Computed values

Pb₂ZnGe₂O₇ (P4̄2₁m, No. 113)
functional: GGA-PBEsol
formation energy per atom: -1.50 eV/atom

Co4PdPt3 (Cm), +0.75% shear strain between [100] and [010]
functional: GGA-PBEsol
magnetic moment: 1.12 Bohr magnetons per atom

Sr₂MgPd₄Sb₃ (P4̄m2, No. 115), (100) biaxial strain, ε = +3.6%
functional: SCAN
theoretical VBM–CBM gap: 0.00 eV

Fe₇Al (Fm3̄m, No. 225)
functional: v2-sregTM
magnetic moment: 2.09 Bohr magnetons per atom

Co₈Fe₄AlSi₃ (Pm3̄m, No. 221)
functional: SevenNet-0 (machine-learned potential)
atomic volume: 11.3 A^3/atom

ordered CuCNSe₀.₅S₀.₅ (Pm, No. 6)
functional: PET-MAD-S 1.6 (machine-learned potential)
remark: without LO-TO splitting
highest-frequency Γ mode without LO–TO splitting: 2080 1/cm

SnSi4 (I41/amd)
functional: GGA-PBEsol
atomic volume: 22.6 A^3/atom

SrCu₂O₃ (Pmmn, No. 59), uniaxial strain ∥ [001]: -1%
functional: GGA-PBEsol
atomic volume: 13.0 A^3/atom

Pb2Cd2SSe3 (Cm), at 3 GPa
functional: GLLB-SC
remark: doubtful
conduction-band effective mass: 0.22 m_e

Sr4As2ClBr (P1)
functional: HSE
formation energy per atom: -1.80 eV/atom

Ba₂HfSTe₂Se (Immm, No. 71)
functional: HSE
theoretical smallest direct gap: 0.838 eV

YLuH₂O₂S₂ (Pm, No. 6), (001) biaxial strain, ε = -1.2%
functional: r²SCAN
a: 5.342 angstrom
b: 3.831 angstrom
lattice parameter c: 6.309 angstrom
ρ: 5.059 g/cc
mean NN distance: 1.732 angstrom
shortest center-to-vertex distance in the O coordination polyhedron: 0.972 angstrom

V₇Co (I4/mmm, No. 139)
functional: MACE-MPA-0 (machine-learned potential)
bulk elastic modulus: 205 GPa

In2Ga3P4As (Cm)
functional: HSE
atomic volume: 22.8 A^3/atom

C₂ClNO (P1̄, No. 2), at p = 0.5 GPa
functional: N12-SX
remark: doubtful
harmonic mean of the directional hole effective masses: 5.207 m_e

SrLaGaO₄ (I4mm, No. 107)
functional: HSE
theoretical smallest direct gap: 5.049 eV

AgAlSe₂ (P4̄m2, No. 115)
functional: PET-OMat-S (machine-learned potential)
atomic volume: 25.2 A^3/atom
experiment: AgAlSe2 (I-42d): volume 23.83 Å³/atom (diffraction)

ordered In₀.₂₅Ga₀.₇₅TlSe₂ (P3m1, No. 156), (0001) biaxial strain, ε = +1%
functional: HSE06+D3(BJ)
theoretical smallest direct gap: 0.316 eV

AlGa4NP4 (P1), -0.8% biaxial strain in the (001) plane
functional: GGA-PBEsol
atomic volume: 17.8 A^3/atom

NbWCo₈ (P4/m, No. 83)
functional: r²SCAN
theoretical VBM–CBM gap: 0.00 eV

Ti₂CrPt (Ama2, No. 40)
functional: r2SCAN+rVV10
remark: not the ground state; doubtful
DOS near EF (about ±0.2 eV): 0.674 states/eV per atom
spin polarisation of the electronic states near the Fermi level: -26.87 %
highest spin magnetic moment among all atomic sites: 2.437 μ_B

C₄H₈N₂S₂ (C2/c, No. 15), at p = 4 GPa
functional: HISS
remark: doubtful
harmonic mean of the directional hole effective masses: 2.863 m_e

Y2Ru2O7 (Fd-3m)
functional: mTASK
DOS near EF (about ±0.4 eV): 0.191 states/eV per atom
spin polarisation of the electronic states near the Fermi level: -99.02 %
highest spin magnetic moment among all atomic sites: 1.705 μ_B
experiment: ordered moment 1.36 μB (cubic pyrochlore, for Ru, neutron powder diffraction)

Cu3Al5 (C2/m), at 16 GPa
functional: MVS
DOS near EF (about ±0.2 eV): 0.288 states/eV per atom